Simulation summary

intermetallic PtMn (space group P4/mmm, #123), uniaxial strain ∥ [100]: +2.25%, transverse dimensions constant by HISS → theoretical energy gap 0.0 eV; vs experimental value: unstrained PtMn (P4/mmm): band gap 0 eV (metallic, no gap)
silver aluminum sulfide (AgAlS2) (space group Ama2, #40) by B1WC → theoretical energy gap 1.3 eV; vs experimental value: AgAlS2 (I-42d): band gap 3.13 eV (single crystal, room-temperature gap)
intermetallic Ti4AuAl3 (space group P4/mmm, #123) by HSE06 → theoretical energy gap 0.0 eV
2H-WTe2 (space group P63/mmc), on the lattice of ReTe2 by r2SCAN → theoretical energy gap 0.3 eV; vs experimental value: WTe2 (1T'): band gap 0.06 eV (monolayer, film, epitaxial, approximate, spin-orbit gap, STS and ARPES)
stannite Cu2HgSiTe4, external pressure of 1 GPa by GW (G0W0@r²SCAN) → theoretical energy gap 0.7 eV
dry ice (CO2) by LDA → theoretical energy gap 6.9 eV
cobalt chromium hydride (CoCrH6) (space group R-3, #148) by HSE06 → theoretical energy gap 1.3 eV
Ca2Sn3O8 (space group C2/m) by r²SCAN-L → theoretical energy gap 2.8 eV
B7NP6 (space group I-4m2, #119) by r²SCAN-L → theoretical energy gap 0.8 eV
cadmium lead bromide (CdPb2Br6) (space group R-3m, #166) by HSE06 → theoretical energy gap 3.3 eV
rubidium manganese chloride (RbMnCl3) (space group P4/mbm, #127), spin-parallel state by LDA → theoretical energy gap 0.2 eV
open-framework Si (Si24), sheared by +2.25% between the [010] and [100] axes by LAK → theoretical energy gap 1.0 eV; vs experimental value: unstrained Si (Cmcm): band gap 1.29 eV (powder, optical absorption edge)